PET-OMAD-S (machine-learned potential) run on Ca2Ge2PAs3 [C2] finished: lowest optical phonon frequency at Γ (imaginary shown as negative) = 55.71 cm^-1
r²SCAN run on Ba2ScRuO6 [R-3m], in the Ba2LaRuO6 lattice finished: lowest optical phonon frequency at Γ (imaginary shown as negative) = -185.4 cm^-1
HSE run on Ba2SeS2 [C2/m] finished: calculated VBM–CBM gap = 2.45 eV
HSE run on LiSnP [R-3m], in the LiSnAs lattice finished: calculated direct gap E_g,dir = 0.196 eV
GGA-PBEsol run on CoIn2 [I4/mcm] finished: lowest optical phonon frequency at Γ (imaginary shown as negative) = 43.50 cm^-1
r²SCAN run on CaWO4 [I41/a] finished: average volume per atom = 13.1 A^3/atom [experimental value: volume = 13.03 Å³/atom (diffraction)]
HSE06+D3(BJ) run on BiYO3 [R-3] finished: calculated direct gap E_g,dir = 3.892 eV [experimental value: BiYO3 (defective fluorite-type cubic, Fm-3m): smallest direct gap = 3.6 eV (film, spectroscopic ellipsometry and optical transmission)]
r2SCAN+D3(BJ) run on sodium cadmium phosphate [I-4], (100) plane strained biaxially by +3%, remaining dimensions unchanged finished: average electronic part of the relative permittivity = 2.417, long-wavelength refractive index n_∞ averaged over polarisation directions = 1.555
DFT-LDA run on Co5Al4Ge [P4/mmm], under uniaxial strain of +1% in the [001] direction finished: calculated VBM–CBM gap = 0.00 eV
PET-MAD-S 1.6 (machine-learned potential) run on CdSc2SiN4 [I-42m], P = 10 GPa finished: lowest optical phonon frequency at Γ (imaginary shown as negative) = 144.9 cm^-1
SG4 run on Cs2Na2OAt2 [I4/mmm] finished: lowest optical phonon frequency at Γ (imaginary shown as negative) = -34.51 cm^-1
r²SCAN run on ZrTaSi [I4/mmm] finished: average volume per atom = 18.1 A^3/atom